| formula | space group | case | theory | result | observed |
|---|---|---|---|---|---|
| BaSi (barium monosilicide) | Cmcm | - | r²SCAN | volume 31.9 Å³ per atom | volume 30.97 Å³/atom (diffraction) |
| w-boron nitride | P6_3mc | (0001) plane strained biaxially by -2.4% | revPBE+D3 | strain energy 24.76 meV per atom; average of the two in-plane principal stresses (tension taken as positive) -29.33 GPa | - |
| TiO2 (titanium dioxide) | P3_221 | - | rigid-ion Morse (force field) | second-order elastic constant C44 11.67 GPa; Poisson's ratio νH in the Hill approximation 0.407; polycrystalline longitudinal sound velocity 7.031 km/s; transverse sound velocity vt of the polycrystalline aggregate 2.780 km/s; θD from the mean sound velocity 350.3 K | TiO2 (P42/mnm): Poisson's ratio 0.28 (296 K, purity 99.6%, sample density 4.01 g/cm3); TiO2 (phase not stated): transverse speed of sound 5.13 km/s (298 K), Debye temperature 760 K (calorimetric, low-temperature limit); TiO2 (rutile, P42/mnm): longitudinal speed of sound 9.2 km/s (polycrystal) |
| W2F5 | C2/c | - | LDA | mass per unit volume 8.609 g/cm^3; average nearest-neighbor distance 1.990 Å; a-axis length 9.641 Å; lattice parameter b 7.751 Å; length of lattice vector c 5.812 Å; conventional unit cell angle β 124.7 ° | - |